{"compound": "Al4Ge3O12", "space_group": "P21212, orthorhombic", "method": "r²SCAN", "energy of formation [eV/atom]": -2.57}
{"compound": "ScIrO4", "space_group": "P21/c, monoclinic", "method": "r2SCAN+rVV10", "shear modulus [GPa]": 72, "Young's modulus [GPa]": 192}
{"compound": "cubic BAs", "system": "start: r²SCAN", "method": "G₀W₀@r2SCAN", "least direct gap by G0W0 from r2SCAN [eV]": 4.30, "excess of the least direct gap over the band gap by G0W0 from r2SCAN [eV]": 2.24, "experiment": "smallest direct gap = 4.12 eV (zinc blende, 300 K, spectroscopic ellipsometry)"}
{"compound": "C4S6", "space_group": "P21/c", "method": "HSE06", "calculated band gap [eV]": 2.33}
{"compound": "Ni3Pt2", "space_group": "P-1, triclinic", "system": "neutral Ni vacancy defect", "method": "r²SCAN", "change of the net moment by a vacancy [μB]": -0.85}
{"compound": "Cd2GeSiP4", "space_group": "I-4, tetragonal", "method": "HSE06", "net moment [μB/atom]": 0.00}
{"compound": "Mg3Nb6O11", "space_group": "P-3m1, trigonal", "method": "r2SCAN0", "volume [Å³/atom]": 11.6, "experiment": "volume = 11.80 Å³/atom (diffraction)"}
{"compound": "Cd3ZnTe4", "space_group": "Pmn21, orthorhombic", "method": "r2SCAN+rVV10", "energy of formation [eV/atom]": -0.52}
{"compound": "RbLiIn2F6", "space_group": "R3m", "method": "HSE06", "calculated least direct gap [eV]": 4.70, "calculated band gap with spin-orbit coupling [eV]": 4.41}
{"compound": "RhHfTe", "space_group": "P4/nmm, tetragonal", "method": "r²SCAN", "calculated band gap [eV]": 0.00}
{"compound": "K3Na2Ag3Sn4O12", "space_group": "C2/m, monoclinic", "method": "r²SCAN", "shear modulus [GPa]": 38, "Young's modulus [GPa]": 100}
{"compound": "Sc3Ir2Au2", "space_group": "I4/mmm, tetragonal", "method": "r²SCAN", "density [g/cm³]": 12.49, "energy above competing phases [meV/atom]": 66, "cohesive energy [eV/atom]": 5.69, "states at Fermi level [per eV per atom]": 0.35}
{"compound": "Sr7Bi2Sn23O32", "space_group": "P1", "method": "HSE06", "calculated band gap [eV]": 0.94}
{"compound": "ZrGeSi", "space_group": "Cmcm", "method": "r²SCAN", "volume [Å³/atom]": 17.5}
{"compound": "Bi4O7", "space_group": "Cmcm, orthorhombic", "method": "r2SCANh", "calculated least direct gap [eV]": 1.81, "calculated band gap with spin-orbit coupling [eV]": 1.55, "density [g/cm³]": 9.64, "energy above competing phases [meV/atom]": 52, "experiment": "Bi4O7 (P-1): band gap = 1.82 eV (powder, UV-vis diffuse reflectance)"}
{"compound": "Ti2BiAs", "space_group": "P63/mmc, hexagonal", "method": "OFR2", "net moment [μB/atom]": 0.00}
{"compound": "Y7Cr8O24", "space_group": "Cm, monoclinic", "method": "r²SCAN", "energy of formation [eV/atom]": -3.04}
{"compound": "(110) Os4ZnAl6Ge surface", "space_group": "P2, monoclinic", "method": "r²SCAN", "remark": "may be polar", "surface energy [J/m2]": 2.09}
{"compound": "(110) antifluorite Mg2Si surface", "method": "r²SCAN", "surface energy [J/m2]": 0.86}
{"compound": "(101) Dy5AsS5 surface", "space_group": "C2/m, monoclinic", "method": "r²SCAN", "surface energy [J/m2]": 0.68}
{"compound": "BaSc7As4S4", "space_group": "Pmmm, orthorhombic", "method": "r²SCAN", "density [g/cm³]": 4.38, "cohesive energy [eV/atom]": 5.19, "states at Fermi level [per eV per atom]": 0.301}
{"compound": "(100) Ti2BN surface", "space_group": "Cm, monoclinic", "method": "r²SCAN", "surface energy [J/m2]": 2.87}
{"compound": "NaLi3TiTeSe3", "space_group": "P212121, orthorhombic", "method": "derived from HSE06, and from the study of doping limits (r2SCAN+rVV10, against HSE06's band edges)", "span between the two doping limits [eV]": 1.01}
{"compound": "(021) Ir2Zn2Sb surface", "space_group": "Pcca, orthorhombic", "method": "r²SCAN", "work function [eV]": 4.64}